First-principles data

compound, space group, system, theory, remark, result, experiment
NbKRb2O4, I-42m, -, sX-LDA, -, calculated lowest direct bandgap 4.634 eV, -
CsFeF6, R-3m, -, B1WC, -, largest on-site spin moment 2.523 Bohr magnetons, -
AgYSSe, R-3m, -, optB88-vdW, -, effective mass of electrons 0.30 m_0, -
MoTiN2, Pnnm, -, PET-MAD-S 1.6 (machine-learned potential), -, bulk modulus B0 254 GPa, -
ordered PbSe0.25Te0.75, Cmmm, -, PBEsol, without LO-TO splitting, highest phonon wavenumber at q = 0 (without LO–TO splitting) 114 cm⁻¹, -
Ta2Ru2CN, Pm, -, vdW-DF-cx, doubtful: it includes the strain energy of another functional's geometry, formation enthalpy -0.25 eV/atom, -
SnPb2CaTe4, P4/mmm, -2.4% biaxial strain in the (001) plane, MACE-MPA-0 (machine-learned potential), -, average volume per atom 32.8 A^3/atom, -
Mg2Pb2Se3Te, Cm, -, PET-OMAD-S (machine-learned potential), without LO-TO splitting, highest phonon wavenumber at q = 0 (without LO–TO splitting) 228 cm⁻¹, -
matlockite-type SrFI, -, -, r2SCAN, doubtful: two programs disagree under PBEsol, c 9.142 Å, c = 8.833 Å
SnAl2ZnSb4, I-42m, -, LDA, doubtful: it includes the strain energy of another functional's geometry, formation enthalpy -0.08 eV/atom, -
ordered Mg3Al0.5Ga0.5, P4/mmm, -, PET-OMat-S (machine-learned potential), -, average volume per atom 20.8 A^3/atom, -
InCuSr2O3S, P4/nmm, -0.8% biaxial strain in the (001) plane, HSE06, -, lowest q = 0 optical phonon frequency ν_opt (minus sign if imaginary) -34.11 cm⁻¹, -
FeB-type HfSi, -, at 7.5 GPa, r2SCAN, -, lowest q = 0 optical phonon frequency ν_opt (minus sign if imaginary) 121.0 cm⁻¹, -
Mg2BN2Br, C2/c, at 8 GPa, PBEsol, without LO-TO splitting, highest phonon wavenumber at q = 0 (without LO–TO splitting) 1803 cm⁻¹, -
La4In2O, I4/mmm, -, SevenNet-0 (machine-learned potential), -, formation enthalpy -1.15 eV/atom, -
SnNb2, Cmmm, on the lattice of Hf2Sn, PBEsol, -, lowest q = 0 optical phonon frequency ν_opt (minus sign if imaginary) 67.12 cm⁻¹, -
Nb2CrZn, P4/mmm, on the lattice of Nb2MoZn, PBEsol, without LO-TO splitting, highest phonon wavenumber at q = 0 (without LO–TO splitting) 250 cm⁻¹, -
PdMoV2, P4/nmm, -, PBEsol, -, mean density of states in a window of roughly ±0.2 eV centred on EF 0.747 states/eV per atom; Hill shear modulus 52.19 GPa; Young's modulus (Voigt–Reuss–Hill average) 145.0 GPa; elastic tensor component C11 334.9 GPa; elastic tensor component C12 170.1 GPa; elastic tensor component C13 165.4 GPa, -
Cu3Au, R-3m, -, r2SCAN, -, average volume per atom 13.0 A^3/atom, Cu3Au (Pm-3m): volume 13.08 Å³/atom (diffraction)
ordered Si0.5Sn0.5, Cm, -, PET-OMat-S (machine-learned potential), -, lowest q = 0 optical phonon frequency ν_opt (minus sign if imaginary) 52.59 cm⁻¹, -
Au2AsPO8, C2, +2.4% uniaxial strain along [010], r2SCAN, without LO-TO splitting, highest phonon wavenumber at q = 0 (without LO–TO splitting) 1034 cm⁻¹, -
CdIn2SiAsP3, Cm, -, r2SCAN, -, reciprocal of the direction-averaged inverse hole effective mass 0.265 m_0; frequency of the highest optical mode at Γ in the computed cell 453.2 cm⁻¹; alloy formation enthalpy from the I-42m parent compounds CdIn2SiAs4 and CdIn2SiP4 3.057 meV atom⁻¹, -
ordered In0.5Ga0.5As0.75Sb0.25, Amm2, -, PET-MAD-S 1.6 (machine-learned potential), without LO-TO splitting, highest phonon wavenumber at q = 0 (without LO–TO splitting) 233 cm⁻¹, -
InGa3Te2Se2, R3m, -0.5% biaxial strain in the (0001) plane, r2SCAN+D3(BJ), -, average volume per atom 28.4 A^3/atom, -
TaNb3N4O4, Cm, -, MACE-MPA-0 (machine-learned potential), -, average volume per atom 14.1 A^3/atom, -
Al5N2Sb2P, Cm, -, PBEsol, -, mean density of states in a window of roughly ±0.4 eV centred on EF 0.192 states/eV per atom; frequency of the highest optical mode at Γ in the computed cell 639.2 cm⁻¹, -
Na6S2Se, I4/mmm, -, PBEsol, -, formation enthalpy -1.06 eV/atom, -
GaYO2S, P4mm, -, rSCAN, -, calculated bandgap 2.47 eV, -
B20 NiSi, P2_13, -1% biaxial strain in the (001) plane, SCAN+rVV10, -, mean density of states in a window of roughly ±0.2 eV centred on EF 0.303 states/eV per atom; E_strained − E_unstrained 1.806 meV atom⁻¹; average in-plane stress (σxx + σyy)/2 (tensile > 0) -2.352 GPa, -
L10 CuAu, -, +2% uniaxial strain along [100], HSE06, -, average volume per atom 14.9 A^3/atom, unstrained CuAu (P4/mmm): volume 14.39 Å³/atom (diffraction)
ordered Ga0.75Al0.25P0.25As0.75, Pmm2, -, r2SCAN+SOC, -, calculated lowest direct bandgap 1.456 eV, -
BaZrSi2O7, C2, -, BLYP, -, "orientationally averaged electronic relative permittivity εr,∞ 3.433; n_avg (long-wavelength limit, mean over directions) 1.853", -